Simulation summary

## hexagonal close-packed metallic silver, +1% uniaxial strain along [1-100]
SCC-DFTB (tight binding) results
mean atomic volume: 19.3 Å^3/atom
experiment: unstrained Ag (P63/mmc): volume 17.81 Å³/atom (diffraction)